First-principles data

We ran DFT (r2SCAN) on Au2KRbTe2 in Pmma and found that its D_calc is 6.00 g/cm³, its signed distance to the hull of all other phases (positive above) is 1 meV per atom and its cohesive energy E_c is 2.94 eV per atom.
When V2Pt in P63/mmc is calculated with DFT (PBE), the volume per atom is 14.5 Å^3/atom.
We ran r²SCANh on Li3RbS4Ti in I222 and found that its magnetic moment is 0.00 μB/atom.
When CePd4Sb12 in Im-3 is calculated with DFT (r2SCAN), the formation enthalpy is -0.32 eV per atom.
We ran DFT (r2SCAN) on lithium aluminum disulfide in R-3m and found that its magnetic moment is 0.00 μB/atom.
We ran HSE06+D3 on KS2Sb in Pna2_1 and found that its formation enthalpy is -0.81 eV per atom.
When BiCl6Sb in P2_1 is calculated with hybrid DFT (HSE06), the calculated lowest direct bandgap is 4.29 eV.
We ran r²SCAN+U on K5Mo11O31 in P1 (remark: the magnetic order is undecided) and found that its magnetic moment is 0.05 μB/atom.
We ran DFT (PBE) on LiTa2W2B5 in Cmcm and found that its magnetic moment is 0.00 μB/atom.
As measured, CoSbS (Pbca) has an optical gap of 0.62 eV (roughly, below 200 K, by extrapolating the optical absorption edge, on a single crystal). We ran hybrid DFT (HSE06) on CoSbS in Pca21 and found that its calculated band-gap energy is 1.32 eV.
When Fe2MgNiTe4 in I-42m is calculated with DFT (r2SCAN), the site magnetic moment (max.) is 3.35 μB, the saturation magnetic polarisation J_s is 0.00 T, the modulus of the electron spin polarization P(E_F) is 0.0 % and the energy of the lowest non-ferromagnetic order relative to the ferromagnetic state is -76.8 meV per magnetic atom.
We ran DFT (r2SCAN) on AgBiCa2S4 in P2_1/m and found that its calculated band-gap energy is 1.54 eV.
We ran DFT (r2SCAN) on Li3Ru in Cmcm and found that its volume per atom is 16.5 Å^3/atom.
When LiBaAs in P63/mmc is calculated with r²SCAN+rVV10, the magnetic moment is 0.00 μB/atom.
When I6MnTc in P312 (double counting: following, kelvin: 600) is calculated with PBEsol+DMFT at 600 K with no U on the anions, paramagnetic, the DMFT bandgap E_g in the PM phase is 1.1 eV, the largest screened local moment along one axis from paramagnetic DMFT is 4.8 μB and the maximum DMFT instantaneous local moment √⟨m_z²⟩ is 4.80 μB.
We ran DFT (PBE) on Zr2N2Te in P-3m1 and found that its volume per atom is 16.9 Å^3/atom.